Computed values

Task: estimate the DFT-PBE result for K6MnCl8 (Fm-3m).
Answer: highest spin magnetic moment among all atomic sites 4.369 μB

Q: What does DFT-PBE give for MnP-type iron monophosphide (Pnma) (under biaxial strain of +3% in the (010) plane)?
A: The highest spin magnetic moment among all atomic sites is 0.654 μB.
Experimentally, unstrained FeP (MnP-type orthorhombic, helimagnetic, Pnma) has an ordered moment of 0.46 μB (for Fe, neutron diffraction).

Q: What does DFT-PBE give for MnSiO4 (Cmmm) (under biaxial strain of +1% in the (001) plane)?
A: The highest spin magnetic moment among all atomic sites is 2.556 μB, the strain energy per atom is 2.077 meV/atom and the average in-plane normal stress (+ tensile, − compressive) is 4.200 GPa.

Task: estimate the revPBE result for cubic LaFeO3 (Pm-3m) (at 4 GPa) (remark: doubtful).
Answer: highest spin magnetic moment among all atomic sites 2.511 μB
When LaFeO3 (orthorhombic perovskite, Pnma) at ambient pressure is measured, the ordered moment is 4.6 μB (for Fe).

Q: What does DFT-PBEsol give for the potassium manganese oxide K6MnO4 (P63mc) (ferromagnetic configuration)?
A: The highest spin magnetic moment among all atomic sites is 3.575 μB.

Task: estimate the PW91 result for NiAs-type manganese telluride (-1.5% [0001] uniaxial strain).
Answer: highest spin magnetic moment among all atomic sites 4.239 μB
In the lab, unstrained MnTe (NiAs type, P63/mmc) shows an ordered moment of 5 μB (for Mn).

Q: What does DFT-r2SCAN give for the lithium cadmium iron fluoride LiCdFeF6 (P-31c)?
A: The highest spin magnetic moment among all atomic sites is 4.290 μB.

Task: estimate the PBE+U result for the lithium copper nickel oxide Li4CuNiO4 (Aea2).
Answer: highest spin magnetic moment among all atomic sites 1.920 μB

Q: What does PBE+U give for the potassium manganese fluoride K3MnF7 (P4/mbm)?
A: The highest spin magnetic moment among all atomic sites is 2.960 μB.

Task: estimate the DFT-r2SCAN result for the potassium chromium oxide KCr2O4 (Pnma).
Answer: highest spin magnetic moment among all atomic sites 2.800 μB

Task: estimate the rev-vdW-DF2 result for CrSBr (Pmmn) (spins ferromagnetic).
Answer: highest spin magnetic moment among all atomic sites 2.885 μB
Experimentally, CrSBr (orthorhombic FeOCl-type, Pmmn) has an ordered moment of 3.09 μB (for Cr, 1.8 K, neutron powder diffraction).

Task: estimate the DFT-PBE result for the manganese gold gallium carbide Mn6AuGaC2 (P4/mmm).
Answer: highest spin magnetic moment among all atomic sites 2.647 μB